According to HSE, Cd₃ZnS₄ in P4̄3m has a theoretical least direct gap of 2.33 eV and a theoretical band gap with spin-orbit coupling of 2.31 eV.

At the HSE level, In₃GaO₆ in R3̄ shows a theoretical least direct gap of 3.07 eV and a theoretical band gap with spin-orbit coupling of 2.99 eV.

According to HSE, SmBiO₄ in C2/c (remark: 4f levels left out) has a theoretical least direct gap of 2.34 eV and a theoretical band gap with spin-orbit coupling of 2.27 eV.

At the HSE level, Sr2Ti6O11N2 in C2/m shows a theoretical least direct gap of 3.24 eV and a theoretical band gap with spin-orbit coupling of 3.24 eV.

According to HSE, rhombohedral BaCeO3 in R-3c has a theoretical least direct gap of 4.13 eV. When BaCeO3 (Pnma) is measured, the optical gap is 3.1 eV (powder, onset of absorption edge, air-annealed, optical transmission).

According to HSE, Cu₂ZnGeSe₂S₂ in C2 has a theoretical least direct gap of 1.22 eV and a theoretical band gap with spin-orbit coupling of 1.19 eV. In the lab, Cu2ZnGeSe2S2 (alloy, I-4) shows a band gap of 1.69 eV (film, external quantum efficiency edge).

According to HSE, Li2Si3O7 in Pbcm has a theoretical least direct gap of 7.27 eV.

According to HSE, Sr₃Cu₂Sc₂O₅S₂ in I4/mmm has a theoretical least direct gap of 3.11 eV. When it is measured, the optical gap is 3.1 eV (at an unstated temperature).

According to HSE, Li2CdSiO4 in Pmn21 has a theoretical least direct gap of 4.89 eV, a theoretical band gap with spin-orbit coupling of 4.61 eV, a density of 4.12 g/cm³ and an energy above competing phases of -41 meV/atom.

According to HSE, Ba2MnO3 in C2/c has a theoretical least direct gap of 3.28 eV.

At the HSE level, La₂Zr₃O₉ in C2/m shows a theoretical least direct gap of 4.86 eV and a theoretical band gap with spin-orbit coupling of 4.86 eV.

At the HSE06+D3 level, VSCl in C2/m shows a theoretical least direct gap of 1.85 eV, a density of 3.42 g/cm³ and an energy above competing phases of 71 meV/atom.

According to HSE, tetragonal spinel zinc orthogermanate has a theoretical least direct gap of 3.75 eV, a density of 6.09 g/cm³ and an energy above competing phases of 25 meV/atom. In experiments on Zn2GeO4 (R-3), the band gap is 4.68 eV and the density is 4.823 g/cm³.

According to HSE, trigonal GST427 has a theoretical least direct gap of 0.59 eV and a theoretical band gap with spin-orbit coupling of 0.32 eV.

At the HSE level, Sc₂InSe₄ in C2/m shows a theoretical least direct gap of 2.10 eV.

According to r2SCAN+U, ZnNiSi₂O₆ in Pbca has a theoretical least direct gap of 4.16 eV.